First-principles data

At the GFN1-xTB (tight binding) level, Mo$_{4}$Se$_{5}$S$_{3}$ (#8) shows a calculated smallest direct gap of 1.279 eV.
At the r2SCAN level, AlSiGeNbO$_{8}$ (#119) shows a mean electron mass of 1.92 m_e.
At the revPBE level, 3C-barium ruthenate (+1% [111] uniaxial strain) (remark: doubtful) shows a net moment of 0.3 μB/atom. In experiments on unstrained BaRuO3 (3C cubic perovskite, Pm-3m), the saturation moment per atom is 0.16 μB.
At the PBE level, a sheet of BiSb$_{3}$Se$_{2}$Te$_{4}$ shows an ionization energy of 5.0 eV.
At the PET-MAD-S 1.6 (machine-learned potential) level, 8H-silicon carbide shows a volume of 10 Å³/atom. Experimentally, it has a volume of 10.34 Å³/atom (8-layer polytype, diffraction).
According to PBEsol, TiZrN$_{2}$ (#123) (under biaxial strain of -2.4% in the (001) plane) has a lowest optical phonon at the zone centre (negative if imaginary) of 234.3 cm⁻¹.
At the PBE level, MnAl (Pm-3m) shows a volume of 13 Å³/atom.
At the PW91 level, NiAs-type SnPt (remark: without LO-TO splitting) shows a top optical phonon of 181 cm-1.
According to PBE, Sr2CuWO6 (I4/m) (-1.5% uniaxial strain along [100]) has a largest spin moment on one atom of 0.537 μB, an energy relative to the unstrained cell of 1.171 meV/atom and a uniaxial stress, positive in tension of -2.213 GPa. Measurements on unstrained Sr2CuWO6 (I4/m) find an ordered moment of 0.57 μB (for Cu, 3 K, high-flux neutron powder diffraction).
According to PET-OMAD-S (machine-learned potential), Ga$_{3}$Ta (#139) (under biaxial strain of +2% in the (001) plane) (remark: without LO-TO splitting) has a top optical phonon of 193 cm-1.
According to LDA, NbW3 (P4/mmm) (+3% shear strain between [100] and [001]) has a density of states within about 0.2 eV of the Fermi level of 0.382 states/eV per atom, a mean Fermi velocity of 8.218 10⁵ m/s, an energy relative to the unstrained cell of 5.541 meV/atom and a shear stress of 3.616 GPa.
At the HSE06@PBE level, Sn2ZnF6 (Immm) shows a calculated band gap of 4.1 eV.